Simulation summary

Hf4TiS5Se5 (No. 156), +2% (0001) biaxial strain
functional: PET-MAD-S 1.6+D3(BJ) (machine-learned potential)
energy relative to the unstrained cell: 8.337 meV/atom
mean in-plane stress, positive in tension: 2.776 GPa

SnGe3 (No. 156)
functional: PET-OMAD-S (machine-learned potential)
formation energy: 0.07 eV/atom

Pb5MgSe3Te3 (No. 156)
functional: DFT (LDA)
remark: doubtful: it includes the strain energy of another functional's geometry
formation energy: -0.53 eV/atom

NpAl2 (No. 227)
functional: hybrid DFT (HSE06)
net magnetic moment: 1.45 μB/atom
measured: saturation moment per atom 0.4033 μB (bulk magnetization)